Calculations on Si_O in barium tungstate (BaWO₄) (space group C2/c) (site fraction 1/16) with DFT (PBEsol) (remark: doubtful: the cells may differ in a second way, such as a distortion that only some of them made, so their differences needn't come from the stated change) yield a total spin moment m_s of the cell of 2 Bohr magnetons and a largest atomic spin magnetic moment of 0.527 Bohr magnetons. With DFT (r2SCAN), we obtain for a neutral Ag vacancy (site 2 of 2) in MgAg6Bi (space group P-6m2) (24-atom cell) a DOS within ~0.4 eV of E_F of 0.321 states/eV per atom. With hybrid DFT (HSE06), we obtain for a (101̄0)-oriented surface of UCuGa (space group P6₃/mmc) (4.0 Å thick) (remark: doubtful: it includes the strain energy of another functional's geometry) a surface energy per unit area of 1.47 J/m². Calculations on Sn_Al in Ti₆RuAlC₄ (space group P6̄m2) (site fraction 1/4) with DFT (r2SCAN) yield a substitution energy E_sub of -0.34 eV. With PBEsol+DMFT, we obtain for a (001)-oriented surface of Fe₃Si₄ (space group C2/m) (13.3 Å thick) a maximum PM-phase persistent d-shell moment of 1.080 Bohr magnetons, a maximum equal-time d-shell moment of 1.913 Bohr magnetons and a quasiparticle mass enhancement 1/Z of 1.952. Calculations on Sb_As in ZrCuSiAs-type LaZnAsO (dopant: Sb, 25%) with r2SCAN+D4 yield a theoretical largest E_g near the Fermi energy of 0.679 eV and a theoretical electronic gap between occupied and empty levels of 0.679 eV. In experiments on undoped LaZnAsO (tetragonal ZrCuSiAs-type, P4/nmm), the band gap is 1.5 eV (quoted from earlier work). With DFT (LDA), we obtain for a (100)-oriented surface of Ag₂Sn₃Se₈ (space group C2/m) (12.5 Å thick) (remark: doubtful: it includes the strain energy of another functional's geometry) a surface energy per unit area of 0.05 J/m². With PET-MAD-S 1.6 (machine-learned potential), we obtain for Zr₆PdTe₂ (space group P6̄2m) a formation energy from the elements of -0.68 eV/atom. With DFT (PBEsol), we obtain for a (010)-oriented surface of Sr₂ZnNAs (space group P2₁/m) (8.0 Å thick) an ionization potential of 3.52 eV. With hybrid DFT (HSE06), we obtain for Sn_Nb in Ti₂NbB₄ (space group Immm) (site fraction 1/5) a DOS within ~0.4 eV of E_F of 0.211 states/eV per atom. Calculations on a (010)-oriented surface of V₄Cr₃ (space group Cm) (5.8 Å thick) with DFT (r2SCAN) yield an average distance from each atom to its closest neighbor of 2.309 Å, a slab thickness d between the centres of the outermost atoms of 4.424 Å and a minimum distance between any two atoms of 2.184 Å. Calculations on TaMo2CN2 (space group P-6m2) with hybrid DFT (HSE06) yield a DOS within ~0.2 eV of E_F of 0.260 states/eV per atom.